Calculated properties

formula; symmetry; method; formation energy [eV per atom]; experiment
HfCuRbTe3; Cmcm, #63; r²SCAN+rVV10; -0.9; -
Ti7O8N3; C2/m; DFT-r2SCAN; -2.8; -
NaLa3O4; Pm-3m; DFT-r2SCAN; -2.9; -
bixbyite gallia; -; DFT-r2SCAN; -2.1; Ga2O3 (β, monoclinic, C2/m): formation enthalpy = -1089.1 kJ/mol
Al10MgO16; R3m, #160; DFT-r2SCAN; -3.3; -
ZnTl2Te2; Ibam, #72; DFT-r2SCAN; -0.4; -
PtMgSc; Cmcm, #63; DFT-r2SCAN; -0.9; -
BeZnTe2; P-4m2, #115; DFT-HSE06; -0.5; -
TaNi2Bi3O9; P3c1, #158; r²SCAN+U; -1.7; -
Al3ZnGeN5; P2221, #17; DFT-r2SCAN; -1.1; -
InTi4C3; P63/mmc, #194; DFT-r2SCAN; -0.9; -
CoYC; P42/mmc, #131; DFT-r2SCAN; -0.4; -
Yb3BaO4; R-3m, #166; DFT-r2SCAN; -3.0; -
SnTiO3; R-3c, #167; r²SCAN+rVV10; -2.4; -
MnSr8Ge; P4/nmm, #129; DFT-r2SCAN; -0.2; -
Pt2PdTa; I4/mmm, #139; DFT-r2SCAN; -0.7; -
PtTe2; P-3m1; r²SCAN+D4; -0.4; formation enthalpy = -81 kJ/mol (powder, 298.15 K, calorimetry)
NiSn; P63/mmc; DFT-r2SCAN; -0.2; NiSn (phase not stated): formation enthalpy = -62.7 kJ/mol (298 K)
ZnCdS2; R3m, #160; HSE06+D3; -0.8; -
Hf2GeO6; P42/mnm; DFT-HSE06; -2.9; -
SnBi8Se; R3m; r²SCAN+rVV10; -0.1; -
Sn2CaLi2Te4; R3m, #160; r²SCANh; -0.9; -
VAsO3; R-3, #148; r²SCAN+rVV10; -2.0; -
Ga5PtEr; P4/mmm, #123; OFR2; -0.6; -
Ba3Ge; Cmcm, #63; r²SCAN+rVV10; -0.4; -
Os6VTiB16; P-6m2, #187; DFT-r2SCAN; -0.4; -
Al25Si4; I-43m; DFT-r2SCAN; 0.2; -
ScY7O12; R-3, #148; DFT-HSE06; -3.7; -
MgVO3; R3c; DFT-r2SCAN; -2.8; -
TiZnCu2S4; I-4, #82; DFT-HSE06; -0.9; -
TiThO4; I41/amd, #141; r²SCAN+U; -3.8; -
VNa2O3; Cmc21, #36; r²SCAN+U; -2.3; -